Crystal & Symmetry & Case & Functional & Result & observed \\
\hline
Sc4N2S3 & Pnnm, No. 58 & - & HSE06 & formation energy from the elements -2.0 eV/atom & - \\
RbH2PO4 & I-42d, No. 122 & - & r2SCAN & V/N 13 Å^3/atom & RbH2PO4 (Fdd2): volume 13.04 Å³/atom (diffraction) \\
RbPbBrCl2 & P4/mbm & - & HSE06 & theoretical energy band gap 2.6 eV & - \\
V2CrRuP4 & Cmce, No. 64 & - & r2SCAN & formation energy from the elements -0.7 eV/atom & - \\
SrThO3 & R3c, No. 161 & - & r2SCAN & V/N 17 Å^3/atom & - \\
CaTiVO5 & Pmn21 & - & r2SCAN & site magnetic moment (max.) 0.68 μB; magnetization 0.00 T; lowest energy among non-FM spin configurations, referenced to FM -15 meV per magnetic atom & - \\
LaPdSb & F-43m, No. 216 & - & r2SCAN+rVV10 & crystal density 7.76 g/cc; decomposition energy ΔEd (compound minus competing phases) 32 meV per atom; atomisation energy per atom 5.06 eV/atom & - \\
Cs2NaVS4 & Fddd & - & PBE & magnetic moment per atom 0.0 μB per atom & - \\
KLiSiF6 & P63mc & - & r2SCAN0 & magnetic moment per atom 0.0 μB per atom & - \\
W3Re & Pm-3n, No. 223 & - & the learned potential PET-MAD, at its own relaxed structure and not DFT's & volume after relaxation with a machine-learning potential only 15.73 Å^3/atom; formation energy of the structure optimised solely with a machine-learnt potential 0.006 eV/atom; energy above the convex hull after relaxation with a machine-learned potential alone 11 meV per atom & - \\
Pt2Sn4Bi3 & R-3m, No. 166 & - & r2SCAN & magnetic moment per atom 0.0 μB per atom & - \\
MgMn2Pt4Sn & Cmmm, No. 65 & - & PBE & V/N 16 Å^3/atom & - \\
NaRh2AsO6 & C2/m, No. 12 & compare: mixture & BEEF-vdW & E_f (BEEF-vdW) -1.087 eV/atom; BEEF-vdW ensemble standard deviation of the formation energy 0.180 eV/atom; spread of ΔE = E − E(competing-phase mixture) 41 meV per atom; ensemble probability of stability against decomposition into its competing phases 76 % & - \\
BaSrBi2O6 & R3, No. 146 & - & r2SCAN & V/N 16 Å^3/atom & - \\
ordered LaHg1.5Zn0.5 & P6/mmm, No. 191 & - & r2SCAN & crystal density 10.15 g/cc; decomposition energy ΔEd (compound minus competing phases) -2 meV per atom; atomisation energy per atom 2.33 eV/atom; D(EF) 0.76 per eV per atom & - \\
LiFeP & Pnma, No. 62 & - & r2SCAN & magnetic moment per atom 0.0 μB per atom & - \\
Ca4PtP2 & R-3m, No. 166 & - & HSE06 & theoretical Eg (direct) 1.32 eV; crystal density 4.04 g/cc; decomposition energy ΔEd (compound minus competing phases) 85 meV per atom & - \\
Ca2ZrO4 & Cmc2_1, No. 36 & - & r2SCAN & V/N 13 Å^3/atom & - \\
Zr3Pd3Ga2Te & P3m1, No. 156 & - & r2SCAN & crystal density 7.80 g/cc; atomisation energy per atom 4.90 eV/atom & - \\
ZrI2 & R-3, No. 148 & - & r2SCAN+D3 & formation energy from the elements -1.0 eV/atom & ZrI2 (phase not stated): formation enthalpy -259 kJ/mol, or -0.895 eV/atom (298 K) \\
Ti5W3B4N4 & Pmm2 & - & r2SCAN & crystal density 9.26 g/cc; decomposition energy ΔEd (compound minus competing phases) 38 meV per atom; atomisation energy per atom 6.94 eV/atom; D(EF) 0.27 per eV per atom & - \\
U3HfSb5 & P6_3/mcm, No. 193 & - & r2SCAN+rVV10 & formation energy from the elements -0.7 eV/atom & - \\
VF3 & R-3c, No. 167 & - & r2SCAN+rVV10 & magnetic moment per atom 0.5 μB per atom & - \\
RaBa2Sb2 & Pnma, No. 62 & - & r2SCAN+rVV10 & formation energy from the elements -1.2 eV/atom & - \\
HfNbB3 & Cmcm, No. 63 & - & r2SCAN & V/N 10 Å^3/atom & - \\
Sr2TaVO6 & Fm-3m, No. 225 & - & r2SCAN & formation energy from the elements -3.2 eV/atom & - \\
GdBi2O4F & P2/m & - & r2SCAN & magnetic moment per atom 0.0 μB per atom & - \\
BaCaSnS4 & Ama2, No. 40 & - & PBE & magnetic moment per atom 0.0 μB per atom & - \\
KInBr2 & Pnma & - & r2SCAN & electronic part of the relative permittivity at the r²SCAN level 4.18 & - \\
KInO2 & R-3m, No. 166 & - & r2SCAN & G 54 GPa; Young's modulus 139 GPa & - \\
KNa2FeF6 & C2/m, No. 12 & - & r2SCAN+U & crystal density 2.58 g/cc; decomposition energy ΔEd (compound minus competing phases) 143 meV per atom & - \\
Cs2OsO4Cl2 & P-4m2, No. 115 & - & HSE06 & theoretical energy band gap 2.4 eV & - \\